Calculated properties

Within r2SCAN, from the Fermi surface, AuZnGa [No. 216] is found to have an average unscreened plasma frequency of 8.75 eV.
Zr2BS MAX phase was studied in r2SCAN, from the Fermi surface, where its average unscreened plasma frequency equals 4.08 eV.
Within r2SCAN, from the Fermi surface, SrPd [No. 63] is found to have an average unscreened plasma frequency of 1.96 eV.
Within r2SCAN, from the Fermi surface, Sc2S [No. 166] is found to have an average unscreened plasma frequency of 2.91 eV.
Within r2SCAN+rVV10, from the Fermi surface, MoGe2 [No. 62] is found to have an average unscreened plasma frequency of 1.31 eV.
filled skutterudite LaFe4As12 [Im-3] was studied in r2SCAN, from the Fermi surface, where its average unscreened plasma frequency equals 1.14 eV.
Ru5Ir [No. 189] was studied in r2SCAN+rVV10, from the Fermi surface, where its average unscreened plasma frequency equals 7.63 eV.
ZrTe5 [No. 63] was studied in r2SCAN, from the Fermi surface, where its average unscreened plasma frequency equals 0.70 eV.
Within r2SCAN+rVV10, from the Fermi surface, HgTi5S8 [No. 12] is found to have an average unscreened plasma frequency of 1.51 eV.
Within r2SCAN, from the Fermi surface, MoB3 [No. 166] is found to have an average unscreened plasma frequency of 2.97 eV.
ZrGe [No. 221] was studied in r2SCAN, from the Fermi surface, where its average unscreened plasma frequency equals 5.49 eV.
Ba4TiNb9O18 [No. 123] was studied in r2SCAN, from the Fermi surface, where its average unscreened plasma frequency equals 2.70 eV.
Bi2Te3-type In2Te3 was studied in r2SCAN, from the Fermi surface, where its average unscreened plasma frequency equals 2.81 eV.
Within r2SCAN, from the Fermi surface, RuRh4 [R-3m] is found to have an average unscreened plasma frequency of 8.46 eV.
Within r2SCAN, from the Fermi surface, Sr2Zn3Ge [No. 8] is found to have an average unscreened plasma frequency of 3.35 eV.
WSi [No. 63] was studied in r2SCAN, from the Fermi surface, where its average unscreened plasma frequency equals 3.91 eV.
WC-type ZrSe [No. 187] was studied in r2SCAN, from the Fermi surface, where its average unscreened plasma frequency equals 1.07 eV.
Within r2SCAN, from the Fermi surface, PdAuTe4 [No. 164] is found to have an average unscreened plasma frequency of 6.68 eV.
MgAu3 [Pm-3m] was studied in r2SCAN, from the Fermi surface, where its average unscreened plasma frequency equals 8.52 eV.
Within r2SCAN, from the Fermi surface, NbN [Fm-3m] is found to have an average unscreened plasma frequency of 9.72 eV. Experimentally, NbN (Fm-3m) has a plasma energy of 8.89 eV (film, Drude-Lorentz fit to a published dielectric function).
Li3AgGe [No. 160] was studied in r2SCAN+rVV10, from the Fermi surface, where its average unscreened plasma frequency equals 5.30 eV.
ZrNiIr [No. 74] was studied in r2SCAN, from the Fermi surface, where its average unscreened plasma frequency equals 3.83 eV.
Within r2SCAN, from the Fermi surface, RbNb4O5F [No. 123] is found to have an average unscreened plasma frequency of 2.57 eV.
HfZr2O [Pnna] was studied in r2SCAN, from the Fermi surface, where its average unscreened plasma frequency equals 2.86 eV.